Within DFT-HSE06, AuAg₄ (Immm) is found to have a volume of 17.6 Å³/atom.
NaNCO (R3m) (pressurized to 4 GPa) was studied in HSE06@PBE, where its calculated smallest direct gap equals 6.233 eV.
In experiments on unstrained CuNbO3 (C2/m), the band gap is 2.0 eV. Within DFT-HSE06, CuNbO₃ (P2₁/c) (ε_biax = -1% in the (001) plane) is found to have a calculated band gap of 1.77 eV.
Pb2Ge3C (Cm) (at 4 GPa) was studied in DFT-r2SCAN, where its volume equals 22.7 Å³/atom.
Ta₄Pd₃Au (Pm) was studied in AM05, where its density of states within about 0.2 eV of the Fermi level equals 0.713 states/eV per atom.
WSSe (P6̄m2) (+1% equibiaxial strain in (0001), other strain components zero) was studied in rev-vdW-DF2, where its hole mass (harmonic mean over directions) equals 0.740 m_e, its energy relative to the unstrained cell equals 2.938 meV/atom and its mean in-plane stress, positive in tension equals 2.528 GPa.
Within DFT-PBEsol, GdCo₂Ge₂ (I4/mmm) (+1.5% shear, axes [001] and [100]) (remark: doubtful: the result may have an error that comes from the set-up or the analysis) is found to have a largest spin moment on one atom of 7.029 μB.
Within DFT-r2SCAN, Na3PS4 (Pmn21) (on the lattice of Na3PSe4) is found to have a mean electron mass of 0.47 m_e.
rhombohedral BiFeO₃ (R3c) (+1.8% shear, axes [11̄00] and [112̄0]) was studied in r²SCAN+rVV10, where its calculated band gap equals 1.93 eV.
Within DFT-PBEsol, BaCaCu₈P₄ (C2/m) is found to have a volume of 15.8 Å³/atom.
Within DFT-HSE06, AlB₆As₇ (R3) is found to have a calculated smallest direct gap of 2.959 eV.
Bi₂TeO₆ (Cmce) was studied in N12-SX, where its onset of strong absorption (10 per μm) equals 4.215 eV, its reflectance at 589 nm equals 15.13 %, its refractive index at 589 nm equals 2.273, its extinction coefficient at 589 nm equals 0.000, its refractive index at 193 nm equals 2.920 and its extinction coefficient at 193 nm equals 1.170.
Within optB88-vdW+SOC, Mg₅CoS₆ (C2/m) is found to have a density of states within about 0.4 eV of the Fermi level of 0.468 states/eV per atom, a largest spin moment on one atom of 2.222 μB and a largest orbital moment on one atom, in size of 0.243 μB.
Within rev-vdW-DF2, Al₄S₃Se₂Te (Cm) is found to have a volume of 21.3 Å³/atom.
Within DFT-r2SCAN, NaCrTe2 (R-3m) (on the lattice of AgCrTe2) (remark: doubtful: the result may have an error that comes from the set-up or the analysis) is found to have an elastic constant C13 of 35.83 GPa.
Within DFT-HSE06, CaNiGa6 (P4/mmm) is found to have a bulk modulus of 74 GPa.